Computed values

compound  symmetry  system  theory  remark  result  lab value
As5P3  P3m1  +2% [11-20] uniaxial strain  r²SCAN+rVV10  -  density of states within about 0.2 eV of the Fermi energy 0.129 states/eV per atom  -
GaCdCuTe3  Cm  -  GAM  -  ΔHf -0.3 eV atom⁻¹  -
Nb7Ta2  C2/m  +1% (100) biaxial strain  GGA-PBEsol  -  density of states within about 0.2 eV of the Fermi energy 1.447 states/eV per atom; strain energy 1.485 meV atom⁻¹; average in-plane stress (σxx + σyy)/2 (tensile > 0) 1.264 GPa  -
MoKCs2BrF5  I4mm  -  GGA-PBEsol  -  magnetic moment per atom 0.3 μB/atom  -
TlKS3  Cmc21  -  LDA  doubtful: it includes the strain energy of another functional's geometry  ΔHf -0.6 eV atom⁻¹  -
MgBa2S2Cl2  I4/mmm  -  BLYP  -  ΔHf -2.2 eV atom⁻¹  -
D019 Ti3In  P63/mmc  -  HSE  doubtful: it includes the strain energy of another functional's geometry  ΔE (vs. Pm-3m phase) -32.22 meV atom⁻¹  -
MgO4  P2/m  -  r²SCAN+D3(BJ)  -  lowest optical phonon frequency at Γ (imaginary shown as negative) 28.68 1/cm  -
Al3InN2P2  P3m1  -  PET-OMat-S (machine-learned potential)  without LO-TO splitting  maximum zone-center phonon frequency (no LO-TO splitting) 645 1/cm  -
GaAl3In4O12  P-1  -  r²SCAN+rVV10  -  ΔHf -2.5 eV atom⁻¹  -
Sr2ThLi2S5  C2/m  -  GGA-PBEsol  -  static relative permittivity 15  -
BaO2  Cmcm  -  r²SCAN  -  calculated electronic band gap 3.0 eV  -
MnAuCsTe2  Cmme  in the unit cell of CsAuHgTe2  HSE  without LO-TO splitting  maximum zone-center phonon frequency (no LO-TO splitting) 196 1/cm  -
Ge2STe3  Cm  -0.8% biaxial strain in the (001) plane  r²SCAN+rVV10  doubtful: the gap is so narrow that the bands may be crossed or inverted  calculated minimum direct energy gap 0.223 eV  -
HfSiO4  I41/amd  shear strain of +1.5% between the [110] and [001] directions  r²SCAN  -  average nearest-neighbor distance 1.702 Å; minimum first-shell coordination distance d_min of O 1.621 Å; distance from O to its farthest first-shell neighbor 1.626 Å  -
Sr2GeO4  Ama2  -3% (010) biaxial strain, out-of-plane dimension fixed  SevenNet-l3i5 (machine-learned potential)  -  strain energy 16.50 meV atom⁻¹; average in-plane stress (σxx + σyy)/2 (tensile > 0) -5.932 GPa  -
T′-CuLa2O4  I4/mmm  +2% (110) biaxial strain  r²SCAN  -  average volume per atom 15 Å^3/atom  unstrained CuLa2O4 (Cmce): volume = 13.63 Å³/atom (diffraction)
CoLuPO  P4/nmm  +1.5% (001) biaxial strain, out-of-plane dimension fixed  LDA  -  density of states within about 0.2 eV of the Fermi energy 0.404 states/eV per atom; spin polarisation near the Fermi level -7.76 %; maximum atom-resolved spin moment 0.404 Bohr magnetons  -
ZrSi2  Cmcm  -  r²SCAN  -  average volume per atom 17 Å^3/atom  volume = 16.79 Å³/atom (diffraction)
NiBi2  C2/m  at 1 GPa  GGA-PBEsol  -  lowest optical phonon frequency at Γ (imaginary shown as negative) 59.29 1/cm  -
rock-salt HfN  -  -0.8% [111] uniaxial strain  r²SCAN+SOC  -  density of states within about 0.2 eV of the Fermi energy 0.288 states/eV per atom; avg. Fermi velocity vF 11.06 10⁵ m/s; orientationally averaged unscreened plasma frequency 9.194 eV; in-plane Drude plasma frequency 9.203 eV; free-carrier plasma energy in the c direction 9.177 eV; product of resistivity and electron mean free path, averaged over directions 6.797 10⁻¹⁶ Ω m²  HfN (Fm-3m): plasma energy = 7.3 eV (film, 295 K, Drude-Lorentz fit to published optical spectra), plasma energy = 8.09 eV (film, 295 K, Drude-Lorentz fit to published optical spectra)
AgRh2Y3  P4/mmm  -0.75% (001) biaxial strain  PET-OMAD-S (machine-learned potential)  -  lowest optical phonon frequency at Γ (imaginary shown as negative) 61.88 1/cm  -
hcp Ti  -  -2.4% [1-100] uniaxial strain  vdW-DF3-opt2  -  average volume per atom 17 Å^3/atom  unstrained Ti (P63/mmc): volume = 17.66 Å³/atom (diffraction)
Ga2PdLaSi  I4mm  -  r²SCAN  -  density 7.052 g/cm^3; average nearest-neighbor distance 2.583 Å; a 4.302 Å; cell parameter along the c axis 10.51 Å; avg. NN distance at the Ga site (4 neighbors) 2.592 Å  -